| formula | space group | system | method | remark | result | observed |
|---|---|---|---|---|---|---|
| C3H3BrN2S3 | P2_1/m | - | PBEsol0 | - | calculated lowest direct band-gap energy E_dir 3.069 eV | - |
| Hf2PtS2Se4 | Cm | +2% uniaxial strain along [001] | rev-vdW-DF2 | - | calculated lowest direct band-gap energy E_dir 0.867 eV | - |
| trirutile lithium hexafluorotitanate | - | under biaxial strain of +0.8% in the (100) plane | HSE12 | - | calculated lowest direct band-gap energy E_dir 7.343 eV | - |
| C18H12N4 | P-1 | under 2 GPa | HSE06+D3(BJ) | - | calculated lowest direct band-gap energy E_dir 1.969 eV; orientationally averaged effective hole mass (harmonic average) 0.548 m0 | - |
| NaF5 | I4_1/amd | - | optB88-vdW | - | calculated lowest direct band-gap energy E_dir 0.971 eV | - |
| ordered Zn0.5Hg0.5S0.25Se0.75 | P3m1 | - | B3PW91 | - | calculated lowest direct band-gap energy E_dir 1.111 eV | - |
| CaS2C2O6F6 | R-3 | - | LDA | - | calculated lowest direct band-gap energy E_dir 6.630 eV | - |
| C8H6N2S6 | P2_1/c | under 1 GPa | HSE12s | - | calculated lowest direct band-gap energy E_dir 1.278 eV | - |
| ordered In0.5Al0.5BP2 | I-42m | - | HSE06 | - | calculated lowest direct band-gap energy E_dir 1.315 eV; orientationally averaged effective hole mass (harmonic average) 0.289 m0 | - |
| CdGeI4 | C2/m | - | HSE06 | - | calculated lowest direct band-gap energy E_dir 2.882 eV | - |
| ordered Hf0.5Zr0.5O2 | P-4m2 | - | AM05 | - | calculated lowest direct band-gap energy E_dir 4.328 eV | - |
| anti-K2NiF4-type Ca4Bi2O | - | sheared by +1.2% between the [001] and [100] axes | HSE06 | - | calculated lowest direct band-gap energy E_dir 1.812 eV; orientationally averaged effective hole mass (harmonic average) 0.213 m0; energy difference ΔE with respect to the unstrained lattice 0.328 meV per atom; shearing stress (τ) 0.328 GPa | - |
| ordered Ga0.2Al0.8P0.4Sb0.5As0.1 | C2 | under biaxial strain of -1% in the (001) plane | M06 | - | calculated lowest direct band-gap energy E_dir 1.923 eV | - |
| ScAgTe2 | P3m1 | - | HSE06 | - | calculated lowest direct band-gap energy E_dir 1.828 eV; modulus of rigidity (Hill average) 16.07 GPa; E_VRH 43.44 GPa; elastic stiffness c11 71.97 GPa; elastic stiffness c12 32.63 GPa; elastic stiffness c13 37.94 GPa | - |
| Li8SnPbO8 | Amm2 | on the lattice of Li8SnGeO8 | HSE06 | - | calculated lowest direct band-gap energy E_dir 3.682 eV; orientationally averaged effective hole mass (harmonic average) 1.239 m0 | - |
| Cs2HfF4I2 | I4/mmm | - | HSE06 | - | calculated lowest direct band-gap energy E_dir 5.710 eV | - |
| Ag2CdPbS3Te | Cm | - | HISS | doubtful | calculated lowest direct band-gap energy E_dir 0.685 eV | - |
| gallium orthoniobate (GaNbO4) | P1 | - | SOGGA | - | calculated lowest direct band-gap energy E_dir 2.550 eV | - |
| GaAs5Se6Te3 | P3m1 | -1.5% biaxial strain in the (0001) plane | HSE06+D3(BJ) | - | calculated lowest direct band-gap energy E_dir 0.830 eV | - |
| oxammite (C2H10N2O5) | - | under 2 GPa | HSE06+D3(BJ) | - | calculated lowest direct band-gap energy E_dir 5.083 eV | - |
| LaLuAl2O6 | P4/mmm | at 12 GPa | vdW-DF2 | - | calculated lowest direct band-gap energy E_dir 3.915 eV | - |
| AlGa2N3 | Cmc2_1 | under uniaxial strain of -1.5% in the [001] direction | HSE06@PBE | - | calculated lowest direct band-gap energy E_dir 4.031 eV | AlGa2N3 (alloy, P63mc): band gap 4.09 eV (film, photoluminescence peak) |
| Li2CaPbCl6 | R3 | under uniaxial strain of +1.5% in the [0001] direction | PBEsol | - | calculated lowest direct band-gap energy E_dir 4.093 eV | - |
| lanthanum pyrosilicate (La2Si2O7) | P2_1 | - | HSE06 | - | calculated lowest direct band-gap energy E_dir 5.160 eV | - |
| KNaLiAu3P2 | R3m | - | SOGGA11-X | - | calculated lowest direct band-gap energy E_dir 2.434 eV; median optical transition energy 4.464 eV | - |
| YCuS2 | C2/m | keeping the YCuSe2 lattice | HSE12s | - | calculated lowest direct band-gap energy E_dir 3.041 eV | - |
| CS2 | P42/mnm | at 1.5 GPa | optB88-vdW | - | calculated lowest direct band-gap energy E_dir 2.468 eV | - |
| AgH4WNSe4 | I-4 | keeping the AgH4WNS4 lattice | HSE06+D3 | - | calculated lowest direct band-gap energy E_dir 2.147 eV; median optical transition energy 4.777 eV | - |
| magnesium metasilicate (MgSiO3) | P2_1/c | under biaxial strain of +2% in the (100) plane | optB86b-vdW | - | calculated lowest direct band-gap energy E_dir 4.870 eV | unstrained MgSiO3 (enstatite, Pbca): band gap 8.8 eV (300 K, normal-incidence specular reflectance) |
| Rb2Ga2As2O | C2/m | - | LAK | - | calculated lowest direct band-gap energy E_dir 1.619 eV | - |
| GeSbF5 | P1 | - | HSE06 | - | calculated lowest direct band-gap energy E_dir 5.608 eV | - |
| ditantalum pentoxide (Ta2O5) | C2/m | under 3 GPa | LDA | - | calculated lowest direct band-gap energy E_dir 2.068 eV | Ta2O5 (Amm2) at ambient pressure: band gap 4.0 eV (powder, diffuse reflectance) |